DFT results

WTi3Si3Ge in Pm was studied in r²SCAN+rVV10, where its electronic density of states near the Fermi level (within about 0.2 eV) equals 0.451 states/eV per atom. lutetium tantalum oxide (LuTaO4) in Cmmm, no. 65 was studied in MACE-MPA-0 (machine-learned potential), where its V/N equals 13.0 Å³/atom. As measured, LuTaO4 (P2/c) has a volume of 11.92 Å³/atom (diffraction). Within mBJ, K2CaC2O6 in R-3m, no. 166 is found to have a computed minimum vertical band gap of 6.823 eV. intermetallic Ti3Cu2Al2 in I4mm, no. 107 was studied in EAM (force field), where its stiffness matrix element C44 equals 50.96 GPa, its νH equals 0.327, its polycrystalline longitudinal sound velocity equals 4.856 km/s, its vt (polycrystal) equals 2.465 km/s and its Debye temperature from elastic wave velocities equals 327.1 K. Si2SbAsTe5 in P3m1, no. 156 (30% unlike-species pairs, P3m1 ordering) was studied in rev-vdW-DF2, where its V/N equals 27.8 Å³/atom. Within DFT (PBE), ordered In0.75Ga0.25P0.25Sb0.75 in Pmm2, no. 25 ([001] axis strained uniaxially by +2.4%) is found to have a unit-cell parameter a of 4.452 Å, a cell length b of 4.484 Å, a lattice constant c of 13.01 Å, a ρ_calc of 5.180 g/cc, an average nearest-neighbor distance of 2.730 Å and a minimum distance from In to its nearest neighbors of 2.660 Å. Within DFT (PBE), rutile (TiO2) is found to have a stiffness matrix element C33 of 471.5 GPa, a stiffness matrix element C44 of 114.8 GPa, a νH of 0.276, a polycrystalline longitudinal sound velocity of 9.235 km/s, a vt (polycrystal) of 5.134 km/s and a Debye temperature from elastic wave velocities of 773.0 K. In the lab, it shows a C33 of 483.95 GPa (rutile, single crystal, 298 K), a C44 of 125 GPa (rutile, single crystal, 293 K), a Poisson's ratio of 0.28 (296 K, purity 99.6%, sample density 4.01 g/cm3), a longitudinal speed of sound of 9.26 km/s (rutile, polycrystal, Hill average from single-crystal data), a transverse speed of sound of 5.138 km/s (rutile, single crystal, 298 K, Hill average from single-crystal constants, ultrasonic pulse) and a Debye temperature of 778 K (rutile, 295 K, calorimetric, specific heat). calcium oxide (CaO) (under biaxial strain of +3% in the (001) plane, other dimensions fixed) was studied in HSE06 hybrid DFT, where its computed minimum vertical band gap equals 5.533 eV. When unstrained CaO (NaCl type, Fm-3m) is measured, the smallest direct gap is 6.88 eV (single crystal, 2 K, direct gap at X point). A two-dimensional structure of Hf2ZrS3Se3 (uniaxial Δa/a0 = +2%, with a the shortest lattice vector) was studied in HSE06@PBE, where its E_vac − E_CBM equals 4.68 eV. Hf3ZrO8 in Pmm2 was studied in DFT (PBE), where its ΔHf equals -3.49 eV atom⁻¹. Within MACE-MPA-0 (machine-learned potential), CuCdZn2O4 in Pm (remark: without LO-TO splitting) is found to have a maximum zone-center phonon frequency (no LO-TO splitting) of 484 cm⁻¹. Within MACE-MPA-0 (machine-learned potential), intermetallic ScZnTl in P63/mmc, no. 194 is found to have a bulk modulus B of 75 GPa. Within DFT (PBE), Cd2SiGeO6 in R3 is found to have a CBM effective mass of 0.22 m_e. Within DFT (PBEsol), intermetallic MnCoPtCu in Pmmm, no. 47 (remark: doubtful) is found to have an electronic density of states near the Fermi level (within about 0.2 eV) of 1.147 states/eV per atom, a mean Fermi speed of 2.548 10⁵ m/s and a DOS spin polarization near EF of -2.36 %. ordered In0.5Ga0.5N in Cm, no. 8 was studied in GFN1-xTB (tight binding), where its V/N equals 14.9 Å³/atom. Within MACE-MPA-0+D3(BJ) (machine-learned potential), Al4SbAs3 in P-43m is found to have a lowest Γ-point phonon frequency excluding acoustic modes (imaginary reported as negative) of 83.96 cm⁻¹.